{"formula": "GdRu4Ga8", "sg": "I4/mmm", "case": "+3% biaxial strain in the (001) plane, other dimensions held", "xc": "DFT (PBEsol)", "theoretical band gap Eg [eV]": 0.00}
{"formula": "lithium zinc nitride (LiZnN)", "sg": "P4/nmm", "experiment": "LiZnN (F-43m): band gap = 1.98 eV (photoacoustic spectroscopy)", "xc": "hybrid DFT (HSE06)", "theoretical band gap Eg [eV]": 1.95}
{"formula": "As3 Ga3 In2 P2", "sg": "Cm", "case": "under biaxial strain of +0.5% in the (010) plane", "xc": "HSE06@PBE", "theoretical band gap Eg [eV]": 1.13}
{"formula": "Br6 Cd1 Cs2 Pb1", "sg": "Fm-3m", "xc": "LAK", "theoretical band gap Eg [eV]": 2.60}
{"formula": "Bi1 Sb1 Te3", "sg": "R3m", "case": "uniaxially strained by +1.5% along [11-20]", "xc": "DFT-LDA", "remark": "doubtful: the gap is so narrow that the bands may be crossed or inverted", "theoretical band gap Eg [eV]": 0.04}
{"formula": "hexagonal zinc telluride", "sg": "P6₃mc", "experiment": "ZnTe (P63mc): band gap = 2.3 eV (nanostructure, micro-photoluminescence of single nanowires at room temperature)", "xc": "DFT (PBE)", "theoretical band gap Eg [eV]": 1.37}
{"formula": "α-germanium monosulfide", "experiment": "band gap = 1.7 eV (approximate value)", "xc": "HSE06@PBE", "theoretical band gap Eg [eV]": 1.63}
{"formula": "Ge3 Hf1 Si3 W2", "sg": "I4mm", "case": "using the VW₂Ge₃Si₃ cell parameters", "xc": "DFT (r2SCAN)", "theoretical band gap Eg [eV]": 0.00}
{"formula": "As1 Ga4 P3", "sg": "P-43m", "case": "uniaxially strained by -2.4% along [110]", "experiment": "GaP0.75As0.25 (alloy, F-43m): band gap = 2.12 eV (300 K, indirect, single-crystal epitaxial film, optical measurement)", "xc": "HSE06@PBE", "theoretical band gap Eg [eV]": 1.77}
{"formula": "Cu7 In1 O4", "sg": "P2/m", "case": "under biaxial strain of +1.5% in the (100) plane", "xc": "PBE0", "theoretical band gap Eg [eV]": 1.53}
{"formula": "vacancy-ordered double perovskite potassium hexabromoplatinate", "xc": "PBE0@PBE", "theoretical band gap Eg [eV]": 2.78}
{"formula": "aluminum arsenide (AlAs)", "case": "under biaxial strain of -3% in the (001) plane", "experiment": "unstrained AlAs (F-43m): band gap = 2.2 eV (298 K)", "xc": "DFT (PBEsol)", "theoretical band gap Eg [eV]": 1.07}
{"formula": "Cd1 Mg1 Te2", "sg": "P3m1", "xc": "HSE06@PBE", "theoretical band gap Eg [eV]": 2.08}
{"formula": "Al1 Ga1 N6 Sc4", "sg": "C2", "xc": "HSE03", "theoretical band gap Eg [eV]": 1.69}
{"formula": "Co1 Ge4 Ni1", "sg": "R-3m", "xc": "WC", "theoretical band gap Eg [eV]": 0.00}
{"formula": "Al1 B1 N2", "sg": "P3m1", "xc": "GW (G0W0@PBE)", "theoretical band gap Eg [eV]": 5.53}
{"formula": "Al1 Mn1 Ni1 Ta1", "sg": "F-43m", "case": "using the TaMnIrAl cell parameters", "xc": "DFT-LDA", "theoretical band gap Eg [eV]": 0.00}
{"formula": "cubic perovskite LAO", "case": "uniaxially strained by -1.6% along [111]", "experiment": "unstrained LaAlO3 (perovskite): band gap = 5.6 eV (d-state bandgap)", "xc": "HSE06@PBE", "theoretical band gap Eg [eV]": 5.13}
{"formula": "cubic perovskite silver tantalate", "xc": "DFT (PBE)", "theoretical band gap Eg [eV]": 1.75}
{"formula": "cubic STO", "sg": "Pm-3m", "case": "uniaxially strained by -3% along [001]", "experiment": "unstrained SrTiO3 (cubic perovskite, Pm-3m): band gap = 3.2 eV", "xc": "hybrid DFT (HSE06)", "theoretical band gap Eg [eV]": 3.26}
{"formula": "Ge5 Si3", "sg": "P3m1", "case": "uniaxially strained by +1.2% along [1-100]", "xc": "PBE0", "theoretical band gap Eg [eV]": 1.37}
{"formula": "marcasite-type RuP2", "sg": "Pnnm", "case": "at 8 GPa", "experiment": "RuP2 (Pnnm) at ambient pressure: optical gap = 0.8 eV (300 K, direct)", "xc": "DFT (PBE)", "theoretical band gap Eg [eV]": 0.45}
{"formula": "Al4 Mo3 Ti3", "sg": "Amm2", "xc": "DFT (r2SCAN)", "theoretical band gap Eg [eV]": 0.00}
{"formula": "InGaAl2Sb4", "sg": "Cm", "case": "+1% uniaxial strain along [001], other dimensions held", "xc": "DFT (PBEsol)", "theoretical band gap Eg [eV]": 0.31}